- tetragonal uranium copper silicide UCu2Si2 (space group I4/mmm): HSE06 DOS within ~0.2 eV of E_F 0.330 states/eV per atom, spin polarisation in the vicinity of the Fermi level 55.09 %, largest atomic spin magnetic moment 2.383 μ_B; vs experimental value: ordered moment 2 μB (for U, neutron powder diffraction)
- MoFeNi14 (space group P4/mmm), neutral Fe-on-Ni antisite (site 4 of 5), 32-atom cell, from the pure elements: PBEsol defect formation enthalpy ΔH_f 0.13 eV
- tetragonal NbNi4Al5 intermetallic (space group P4/mmm), (101)-oriented surface, 8.4 Å thick layer: HISS+SOC calculated electronic band gap 0.00 eV
- tetragonal cesium magnesium chloride Cs2MgCl4(100) surface (space group I4/mmm), 5.1 Å thick layer: HSE06 ionization potential 6.74 eV
- Ta2Nb2Cr3 (space group P3m1): PET-OMat-S (machine-learned potential) formation energy per atom -0.01 eV atom⁻¹
- orthorhombic Ca6Ir6AlGa2 intermetallic (space group Immm): r²SCAN mean nearest-neighbour (NN) distance of aluminum for a coordination number of 4 2.518 Å
- IrRhAl2 (space group Fm-3m), (110) surface, 8.4 Å film: PBEsol DOS within ~0.2 eV of E_F 0.482 states/eV per atom
- tetragonal yttrium silver silicide YAg2Si2 (space group I4/mmm), neutral Si_{i}, calculated in a cell of 25 atoms: r²SCAN DOS within ~0.4 eV of E_F 0.222 states/eV per atom
- BaSrPdAl (space group R3m): HSE06 (remark: doubtful: it includes the strain energy of another functional's geometry) formation energy per atom -0.51 eV atom⁻¹
- orthorhombic Pt2La2Si3Ge (space group Amm2): PET-OMat-S (machine-learned potential) volume per atom 20.1 A^3/atom
- HfTi4MoN6 (space group C2/m): BEEF-vdW DOS within ~0.4 eV of E_F 0.424 states/eV per atom
- Ta2NbAl2, (100) film, about 14 Å thick (on the ordered crystal's own axes), with Zn for the outermost Al: HSE06 DOS within ~0.2 eV of E_F 0.607 states/eV per atom
- MgZn7S7Te (space group P1), neutral S vacancy (site 5 of 7), 32-atom cell: PBEsol calculated max. energy gap near E_F 1.377 eV, calculated E_gap (HOMO-LUMO) 1.377 eV
- LaAuIn intermetallic, thin film exposing the (001) face, thickness: approx. 12 Å, indexing: ordered cell, substitution: Sr for outermost La: HSE06 work function φ 2.72 eV
- hexagonal zirconium tantalum germanide Zr3Ta2Ge3 (space group P63/mcm): AM05 DOS within ~0.4 eV of E_F 0.584 states/eV per atom
- tetragonal barium manganese ruthenium phosphide BaMnRuP2(100) surface (space group I-4m2), 5.8 Å thick layer: WC (remark: doubtful: it includes the strain energy of another functional's geometry) surface energy σ 1.61 J/m2
- orthorhombic ruthenium nickel aluminum silicide Ru2Ni3Al2Si3 (space group Amm2): PBEsol compression modulus 216 GPa
- manganese tetraboride, thin film exposing the (010) face, thickness ~11 Å, Al replacing the outermost B atoms: PBEsol+DMFT maximum PM-phase persistent d-shell moment 0.395 μ_B, maximum equal-time d-shell moment 1.847 μ_B, quasiparticle mass enhancement 1/Z 1.409
- Y3AgIn5 (space group P31m): HSEsol DOS within ~0.4 eV of E_F 0.378 states/eV per atom
- monoclinic lanthanum copper silicide La2CuSi2 (space group C2/m): PET-OMAD-S (machine-learned potential) formation energy per atom -0.70 eV atom⁻¹
- brownmillerite dicalcium aluminate, Ga_{Al} (6-fold site), on 1 of 8 sublattice sites: LDA (remark: doubtful: it includes the strain energy of another functional's geometry) substitutional energy 3.26 eV
- triclinic SiSbTe2S (space group P1): PBEsol+D3(BJ) calculated electronic band gap 0.48 eV
- rhombohedral lead cadmium tin selenide Pb2CdSnSe4(11-20) surface (space group R3m), 10.5 Å thick layer: revTPSS ionization potential 4.73 eV
- AlTa3C2 MAX phase: HSE06 DOS within ~0.4 eV of E_F 0.123 states/eV per atom
- InGa2Te4 (space group I-4): PBEsol lattice constant a 6.101 Å, unit-cell edge length c 11.93 Å
- orthorhombic indium tin molybdenum oxide In2SnMoO8 (space group Cmmm), neutral Mo_{In}, calculated in a cell of 24 atoms: DSH (remark: doubtful) calculated max. energy gap near E_F 2.198 eV
- tetragonal Cd5S4Te(100) surface (space group I-4m2), 6.3 Å thick layer: HSE12 calculated electronic band gap 2.22 eV; vs experimental value: CdS0.8Te0.2 (alloy): optical gap 2.0 eV (film, direct allowed transition, Tauc plot)
- In3AsSb2 (space group Cm), neutral As-on-Sb antisite (next to 5 In and 1 Sb), 24-atom cell, from the pure elements: vdW-DF2 (remark: doubtful: it includes the strain energy of another functional's geometry) defect formation enthalpy ΔH_f -0.56 eV
- monoclinic lanthanum silver oxide La2Ag2O5 (space group C2/m): r2SCAN+SOC DOS within ~0.4 eV of E_F 0.212 states/eV per atom
- tetragonal gadolinium chromate(V) (space group I41/amd), (110)-oriented surface, 10.1 Å thick layer: HSE06 (remark: doubtful) calculated electronic band gap 0.37 eV
- orthorhombic Ti2N2S(010) surface (space group Cmc21), 11.8 Å thick layer: PBEsol electron affinity (EA) 3.89 eV
- orthorhombic Pt3Sn2 intermetallic (space group Cmcm), Cd_{Sn} (7-fold site), on 1 of 12 sublattice sites: HSE06 substitutional energy 1.13 eV